{"compound": "NaH", "space_group": "Fm-3m, #225", "method": "r2SCAN", "calculated smallest direct gap [eV]": 5.257}
{"compound": "HgZnSSe", "space_group": "R3m, #160", "method": "r2SCAN+rVV10", "remark": "doubtful: the gap is so narrow that the bands may be inverted", "harmonic mean of the directional hole effective masses [m₀]": 0.102}
{"compound": "Be", "space_group": "P6_3/mmc, #194", "system": "external pressure of 6 GPa", "measured": "Be (P63/mmc) at ambient pressure: volume 8.11 Å³/atom (diffraction)", "method": "r2SCAN+D4", "volume per atom [Å³ per atom]": 7.5}
{"compound": "Hf2Ge", "space_group": "I4/mcm, #140", "system": "biaxially strained by -2.4% in the (001) plane", "measured": "unstrained Hf2Ge (I4/mcm): resistivity 40 μΩ cm (polycrystal, 293 K, four-probe)", "method": "PBEsol", "room-temperature resistivity [micro-ohm cm]": 20.8}
{"compound": "Cd2AuSn", "space_group": "F-43m, #216", "method": "PET-OMAD-S (machine-learned potential)", "remark": "doubtful: the cell is unstable against strain in DFT", "C11 [GPa]": 65.52, "C12 [GPa]": 79.63, "C44 [GPa]": 3.60}
{"compound": "ZrMoN2", "space_group": "P-6m2, #187", "method": "r2SCAN", "remark": "without LO-TO splitting", "highest phonon wavenumber at q = 0 (without LO–TO splitting) [cm^-1]": 598}
{"compound": "CdZnSe2", "space_group": "P3m1, #156", "method": "PBEsol", "ρ_calc [g/cm^3]": 5.522, "mean nearest-neighbour (NN) spacing [angstrom]": 2.494, "length of lattice vector a [angstrom]": 4.128, "c-axis length [angstrom]": 6.840, "mean Cd-site bond distance (CN = 4) [angstrom]": 2.606}
{"compound": "CuAu-ordered GaAlN2", "space_group": "P-4m2, #115", "system": "+2.4% biaxial strain parallel to (001), zero out-of-plane strain", "method": "PBE+D3(BJ)", "m_e* [m₀]": 0.23}
{"compound": "w-BAs", "measured": "BAs (zincblende, F-43m): band gap 1.82 eV", "method": "mBJ", "calculated VBM–CBM gap [eV]": 1.71}
{"compound": "C15 CaNi2", "method": "PBEsol", "mean density of states in a window of roughly ±0.2 eV centred on E_F [states/eV per atom]": 0.898, "Drude plasma energy ħω_p averaged over directions [eV]": 3.218, "direction-averaged ρλ [10⁻¹⁶ Ω m²]": 11.75}
{"compound": "ScInAlN3", "space_group": "P3m1", "method": "PET-OMat-S (machine-learned potential)", "frequency of the lowest Γ-point optical mode (negative values denote imaginary frequencies) [cm^-1]": 124.5}
{"compound": "GaAl2P2As", "space_group": "P3m1", "system": "+1% biaxial strain in the (0001) plane", "method": "GW (G0W0 from PBEsol)", "calculated smallest direct gap [eV]": 2.287}